{"compound": "hcp Sc", "method": "DFT-r2SCAN", "elastic constant (C11) [GPa]": 109, "elastic constant (C12) [GPa]": 43.4, "elastic constant (C13) [GPa]": 21.4, "elastic constant (C33) [GPa]": 124, "elastic constant (C44) [GPa]": 35.3, "measured": "C11 99.3 GPa (α, hcp, 300 K), C12 44.8 GPa (single crystal, 300 K), C13 29.4 GPa (α, close-packed hexagonal, single crystal, 300 K), C33 107 GPa (hexagonal, single crystal, 298 K), C44 27.7 GPa (α, hcp, 300 K)"}
{"compound": "V6ZnGa", "space_group": "Amm2", "method": "DFT-r2SCAN", "elastic constant (C44) [GPa]": 52.3, "elastic constant (C55) [GPa]": 53.8, "elastic constant (C66) [GPa]": 53.4}